According to DFT-PBEsol, Ca6SeS5 (P-62m) has a volume per atom of 23 Å^3/atom. According to DFT-PBEsol, intermetallic BaCaIrGa (R3m, rhombohedral) has a volume per atom of 31 Å^3/atom. According to DFT-PBEsol, hafnium zinc tin nitride (Hf$_{4}$ZnSnN$_{2}$) (P-6m2, hexagonal) has a volume per atom of 16 Å^3/atom. At the DFT-r2SCAN level, titanium gold zinc carbide (Ti$_{4}$AuZnC$_{2}$) (P-6m2, hexagonal) shows a volume per atom of 14 Å^3/atom. According to DFT-PBEsol, RbCdIrI$_{4}$Cl$_{2}$ (C2, monoclinic) has a volume per atom of 36 Å^3/atom. According to HSEsol+SOC, SrMgAu2Al2 (P-3m1) has a volume per atom of 21 Å^3/atom. According to DFT-PBEsol, intermetallic Mg$_{2}$Y$_{2}$HgAu$_{3}$ (I4mm, tetragonal) has a volume per atom of 21 Å^3/atom. According to PET-MAD-S 1.6+D3(BJ) (machine-learned potential), ZnTe (P42/mnm) has a volume per atom of 29 Å^3/atom. Measurements on ZnTe (F-43m) find a volume of 28.22 Å³/atom (diffraction). At the DFT-r2SCAN level, intermetallic VAuAl (P6$_{3}$/mmc, hexagonal) (remark: not the ground state) shows a volume per atom of 16 Å^3/atom. According to HSE06+D3(BJ), Zr2SSe2Te (Cm) has a volume per atom of 25 Å^3/atom. At the SevenNet-l3i5 (machine-learned potential) level, LaP2RhRu (#119) shows a volume per atom of 18 Å^3/atom. At the DFT (LDA) level, InAl$_{2}$GaAs$_{2}$Sb$_{2}$ (Pm, monoclinic) shows a volume per atom of 26 Å^3/atom. According to PET-OMAD-S (machine-learned potential), MgAg2GeS4 (P-42m) has a volume per atom of 22 Å^3/atom. According to DFT (LDA), intermetallic VRuCu$_{2}$ (P4/mmm, tetragonal) has a volume per atom of 12 Å^3/atom. According to MACE-MPA-0 (machine-learned potential), magnesium ruthenium gallium germanide (Mg$_{3}$RuGa$_{3}$Ge$_{2}$) (P-62m, hexagonal) has a volume per atom of 18 Å^3/atom. At the DFT-HSE06 level, AgCd2GaTe4 (I-42m) (+1% biaxial strain in the (001) plane) shows a volume per atom of 33 Å^3/atom. At the r²SCAN+rVV10 level, Cd2Hg2Se3Te (P3m1) shows a volume per atom of 30 Å^3/atom. According to DFT-PBEsol, intermetallic WMoIrAl (F-43m, cubic) has a volume per atom of 15 Å^3/atom. At the rev-vdW-DF2 level, platinum sulfide (PtS$_{2}$) (P6$_{3}$mc, hexagonal) shows a volume per atom of 19 Å^3/atom. Measurements on PtS2 (P-3m1) find a volume of 18.26 Å³/atom (diffraction). At the DFT-PBEsol level, intermetallic Ag$_{2}$CuIn (P4/mmm, tetragonal) shows a volume per atom of 16 Å^3/atom. At the DFT-r2SCAN level, intermetallic AgPt (P4/nmm, tetragonal) shows a volume per atom of 16 Å^3/atom. At the DFT-HSE06 level, Na4OBrI (I4mm) shows a volume per atom of 23 Å^3/atom. According to DFT-HSE06, CuAuZnGeS4 (I-4) has a volume per atom of 20 Å^3/atom. According to r²SCAN-L, Mg2SiO4 (P-3m1) has a volume per atom of 10 Å^3/atom. Experiment gives Mg2SiO4 (Pnma) a volume of 10.31 Å³/atom (77 K, diffraction). At the r²SCAN+D4 level, Ag3InGa2O6 (C2/m) shows a volume per atom of 13 Å^3/atom. At the MS-PBEl level, CoIr$_{3}$Sb$_{4}$Se$_{4}$ (R3, rhombohedral) shows a volume per atom of 19 Å^3/atom. According to DFT-r2SCAN, Cs2AuCdI (P4/nmm) (at 2 GPa) has a volume per atom of 39 Å^3/atom. At the rVV10 level, BeHF (I2$_{1}$2$_{1}$2$_{1}$, orthorhombic) (-3% (100) biaxial strain) shows a volume per atom of 10 Å^3/atom. At the DFT-PBEsol level, CaSnP$_{2}$O$_{8}$ (C2/m, monoclinic) shows a volume per atom of 13 Å^3/atom. According to HISS, CaLaPt4 (Immm) has a volume per atom of 22 Å^3/atom. At the DFT-r2SCAN level, magnesium aluminum zirconium oxide (MgAl$_{2}$ZrO$_{6}$) (P-3m1, trigonal) shows a volume per atom of 11 Å^3/atom. According to DFT-HSE06, strontium platinum germanide (SrPtGe$_{3}$) (Fmm2, orthorhombic) has a volume per atom of 21 Å^3/atom.